First-principles data

- V2MgO6 (space group #12), under 4 GPa: PET-MAD-S 1.6 (machine-learned potential) volume 11 Å³/atom; vs expt.: V2MgO6 (C2/m) at ambient pressure: volume = 11.28 Å³/atom (diffraction)
- HoBa2SbO6 (space group #225), (001) in-plane biaxial strain of -4.5%: DFT-PBEsol (remark: not the ground state; doubtful: the cells may be in different spin or electronic states, so their differences needn't come from the stated change) calculated band gap 0.4 eV
- ordered NaSe0.75S0.25 (space group #156): PET-OMat-S (machine-learned potential) shear modulus (Hill average) 11.56 GPa, Young's modulus (Hill average) 29.72 GPa, highest zone-centre vibration of the computed cell 333.7 cm⁻¹, energy of mixing from NaSe and NaS in the P63/mmc structure 7.287 meV/atom, Poisson's ratio (Hill average) 0.285, longitudinal speed of sound in a polycrystal 3.597 km/s
- Nb8WTa (space group #2): optB88-vdW density of states within about 0.4 eV of the Fermi level 1.250 states/eV per atom
- Nb6CN2 (space group #162): DFT-HSE06 calculated band gap 0.0 eV
- AlIn2BAs4 (space group #38): DFT-r2SCAN (remark: without LO-TO splitting) highest zone-center phonon frequency 521 cm-1
- Nb2W2CN3 (space group #38): DFT-r2SCAN phonon-limited resistivity at 300 K 18 μΩ cm
- CdSb2 (space group #164): DFT-HSE06 (remark: without LO-TO splitting) highest zone-center phonon frequency 144 cm-1
- ordered Sr0.5Ca0.5ScPO (space group #6): DFT-PBEsol formation energy -2.1 eV/atom
- Ga2GeTe4 (space group #12): DFT-r2SCAN (remark: doubtful: this method may have relaxed the cell to another structure than the given one) density of states within about 0.2 eV of the Fermi level 0.138 states/eV per atom
- PbCsCO3F (space group #187): DFT-PBEsol formation energy -1.9 eV/atom
- WAu5 (space group P2/m): DFT-PBEsol density of states within about 0.4 eV of the Fermi level 0.829 states/eV per atom
- Cu4AuZr (space group #216), (111) in-plane biaxial strain of -1.6%: DFT-r2SCAN density of states within about 0.2 eV of the Fermi level 0.527 states/eV per atom, energy relative to the unstrained cell 7.037 meV/atom, mean in-plane stress, positive in tension -5.192 GPa
- LaAg2HgSi (space group I4mm): DFT-PBEsol density of states within about 0.2 eV of the Fermi level 0.455 states/eV per atom
- TbOF (space group #129), cell parameters taken from ErOF: DFT-PBEsol mean distance to the nearest neighbour 2.260 Å, mean distance from the Tb site to its 9 nearest neighbours 2.363 Å
- GaCr (space group #198): PET-OMat-S (machine-learned potential) (remark: not the ground state) volume 14 Å³/atom; vs expt.: GaCr (R-3m): volume = 13.78 Å³/atom (diffraction)
- Sn2Co (space group #140), -1.2% strain applied along the [100] axis: DFT-PBEsol volume 18 Å³/atom; vs expt.: unstrained Sn2Co (I4/mcm): volume = 18.42 Å³/atom (diffraction)
- ordered Sr0.5Ca0.5WO4 (space group #82): SCAN+rVV10 formation energy -2.9 eV/atom
- B8 BaO, +1.2% strain applied along the [1-100] axis: DFT-r2SCAN lowest optical phonon at the zone centre (negative if imaginary) 78.50 cm⁻¹, mean electronic relative permittivity 4.174, long-wavelength refractive index (mean over directions) 2.043; vs expt.: unstrained BaO (Fm-3m): electronic permittivity = 3.9 (from n squared), refractive index = 1.98 (at 589 nm, made by fusion)
- LaRhAs (space group I41md), -1.5% biaxial strain in the (001) plane: DFT-HSE06 density of states within about 0.2 eV of the Fermi level 0.376 states/eV per atom, energy relative to the unstrained cell 3.522 meV/atom, mean in-plane stress, positive in tension -1.737 GPa
- Nb3In (space group Pm-3n), +1% biaxial strain in the (110) plane, other dimensions held: DFT (LDA) density of states within about 0.2 eV of the Fermi level 1.566 states/eV per atom, energy relative to the unstrained cell 3.977 meV/atom, mean in-plane stress, positive in tension 3.308 GPa
- Y2GaAl (space group P4/mmm): rSCAN density of states within about 0.2 eV of the Fermi level 0.359 states/eV per atom, mean Fermi velocity 5.421 10⁵ m/s
- Ag2LiSbS4 (space group #82): PET-OMat-S (machine-learned potential) volume 24 Å³/atom
- MnTa5 (space group #123): DFT-r2SCAN lowest optical phonon at the zone centre (negative if imaginary) 64.51 cm⁻¹